{"compound": "Cd2TeSe", "space_group": "P-4m2", "method": "HSE", "computed least direct gap [eV]": 1.36}
{"compound": "Ba2CaTeO6", "space_group": "Fm-3m", "method": "HSE", "net moment [μB per atom]": 0.00}
{"compound": "Be2Si2Sb3P", "space_group": "C2", "method": "PBEsol, with HSE06's band energies", "hole mobility from full matrix elements, along the best axis [cm²/(V s)]": 2600, "size of the Seebeck coefficient with 10¹⁸ holes per cm³, by that model [μV/K]": 300, "holes' density-of-states mass on HSE06's bands [mₑ]": 0.32, "weighted electron mobility, the mobility times the density-of-states mass to the power 3/2 [cm²/(V s)]": 200, "weighted hole mobility, the mobility times the density-of-states mass to the power 3/2 [cm²/(V s)]": 290, "ambipolar mobility [cm²/(V s)]": 964}
{"compound": "Nd5Se7", "space_group": "C2/m", "method": "r²SCAN", "energy of formation [eV per atom]": -2.19}
{"compound": "Mn2Ni5Ge", "space_group": "P4/mmm", "method": "r²SCAN", "net moment [μB per atom]": 1.23}
{"compound": "BiIn4Te3", "space_group": "Pm-3m", "system": "spin-orbit: if heavy", "method": "Ziman's formula (on r2SCAN's electron-phonon coupling, with PBEsol's spin-orbit correction)", "rise of the phonon-limited resistivity with temperature at 300 K in r2SCAN, with any correction for spin-orbit coupling [% per K]": 0.341}
{"compound": "Ag2GeS3", "space_group": "Cc", "method": "r²SCAN", "energy of formation [eV per atom]": -0.30, "experiment": "Ag2GeS3 (Cmc21): formation enthalpy = -198 kJ/mol, or -0.342 eV/atom (298 K, EMF)"}
{"compound": "NdGaTe2", "space_group": "R-3m", "system": "temperature: 300, mass of: Ga, mass: 2.0", "method": "Boltzmann equation in r2SCAN+rVV10, with Ga's mass set to 2", "remark": "without scattering by electrons", "mean lattice thermal conductivity at 300 K by the Boltzmann equation in r2SCAN, with one element's mass changed [W/(m K)]": 2.48, "lattice thermal conductivity in its best direction at 300 K by the Boltzmann equation in r2SCAN, with one element's mass changed [W/(m K)]": 2.70, "lattice thermal conductivity in its worst direction at 300 K by the Boltzmann equation in r2SCAN, with one element's mass changed [W/(m K)]": 2.03, "ratio of the best direction's lattice thermal conductivity to the worst's at 300 K by the Boltzmann equation in r2SCAN, with one element's mass changed": 1.32, "mean lattice thermal conductivity with one isotope of each element at 300 K by the Boltzmann equation in r2SCAN, with one element's mass changed [W/(m K)]": 2.51, "lattice thermal conductivity along a at 300 K by the Boltzmann equation in r2SCAN, with one element's mass changed [W/(m K)]": 2.70}
{"compound": "CdI2-type magnesium bromide", "method": "HSE06+D3", "volume [Å³ per atom]": 25.5}
{"compound": "ordered Mg0.2Cd0.8O", "space_group": "I-4", "method": "Boltzmann equation in r2SCAN", "share of the lattice thermal conductivity that is tunnelling between modes at 300 K by the Boltzmann equation in r2SCAN [%]": 1.93, "ratio of the best direction's lattice thermal conductivity to the worst's at 300 K by the Boltzmann equation in r2SCAN": 1.26, "lattice thermal conductivity in its worst direction at 300 K by the Boltzmann equation in r2SCAN [W/(m K)]": 6.60, "mean width of the phonons, as a share of their frequency, at 300 K by the Boltzmann equation in r2SCAN [%]": 1.31, "mean lattice thermal conductivity in r2SCAN at 300 K [W/(m K)]": 7.75}
{"compound": "perovskite SrBiO3", "system": "temperature: 300, bands: hse06, carriers: holes, doping: 19", "method": "perturbation theory (r2SCAN)", "electronic permittivity, as AMSET was given it": 7.0}
{"compound": "In2Sb2C4N2H16Se7", "space_group": "C2/c", "method": "r2SCAN+rVV10", "volume [Å³ per atom]": 15.5, "experiment": "volume = 15.86 Å³/atom (296 K, diffraction)"}
{"compound": "kesterite CZTSe", "space_group": "I-4", "method": "HSE", "computed band gap [eV]": 0.78, "experiment": "band gap = 1.0 eV (direct)"}
{"compound": "NiV2Te2O10", "space_group": "P-1", "method": "a symmetry test for piezoelectricity", "largest coupling of a longitudinal thickness vibration [%]": 0.0, "largest longitudinal piezoelectric strain coefficient [pC/N]": 0.0, "size of the longitudinal piezoelectric coefficient d along c [pC/N]": 0.0, "largest longitudinal piezoelectric stress coefficient [C/m²]": 0.00, "largest transverse coefficient e31,f of a clamped film [C/m²]": 0.00, "largest longitudinal piezoelectric voltage coefficient [mV m/N]": 0.0}
{"compound": "1T-LiTiSe2", "space_group": "P-3m1", "method": "r2SCAN+rVV10", "bulk modulus [GPa]": 56}
{"compound": "Fe3Pd8", "space_group": "C2/m", "method": "r²SCAN", "shear modulus [GPa]": 60, "Young's modulus [GPa]": 163}